Simulation summary

Formula & Space group & Case & Functional & Result & expt. \\
\hline
epsilon-molybdenum(VI) oxide & - & - & r2SCAN & theoretical minimum direct band gap 3.020 eV & MoO3 (orthorhombic alpha-MoO3, Pnma): smallest direct gap 3.2 eV (nanostructure, diffuse reflectance spectroscopy) \\
CsFeS₂ & Immm & uniaxial [010] strain of +1.5% & PBE0 & theoretical minimum direct band gap 3.615 eV; maximum spin magnetic moment on a single atom 3.575 μB & - \\
Ba₂ScTaO₆ & Pmm2 & - & HSE06 & theoretical minimum direct band gap 2.635 eV & Ba2ScTaO6 (Fm-3m): band gap 4.66 eV (powder, diffuse reflectance) \\
Pb2SiSe4 & P21/c & +1.5% biaxial strain in the (001) plane & HSE06@PBE & theoretical minimum direct band gap 2.191 eV & - \\
W₂SeTe₃ & P3m1 & - & PBE+D3(BJ) & theoretical minimum direct band gap 0.961 eV & - \\
titanium orthosilicate & Cmmm & -0.5% isotropic strain within the (001) plane & LDA & theoretical minimum direct band gap 0.995 eV & - \\
4H-silicon carbide & P6₃mc & initial space group P63mc & PBEsol & theoretical minimum direct band gap 3.234 eV & SiC (cubic, F-43m): smallest direct gap 6.0 eV (300 K) \\
cubic spinel cadmium indate & - & (001) biaxial strain, ε∥ = +2.4%, ε⊥ = 0 & PBE & theoretical minimum direct band gap 0.733 eV & - \\
BaSrHfZrO₆ & F4̄3m & - & HSE06@PBE & theoretical minimum direct band gap 5.270 eV & - \\
Cu₂ZnHfSe₄ & I4̄2m & - & r2SCAN & theoretical minimum direct band gap 1.190 eV & - \\
open-framework silicon (Si24) & - & (100) biaxial strain, ε∥ = +3%, ε⊥ = 0 & HSE06@PBE & theoretical minimum direct band gap 1.299 eV & unstrained Si (Cmcm): smallest direct gap 1.39 eV (powder, optical absorption edge) \\
tin monoselenide & - & ultrathin sheet & LDA & theoretical minimum direct band gap 0.588 eV & - \\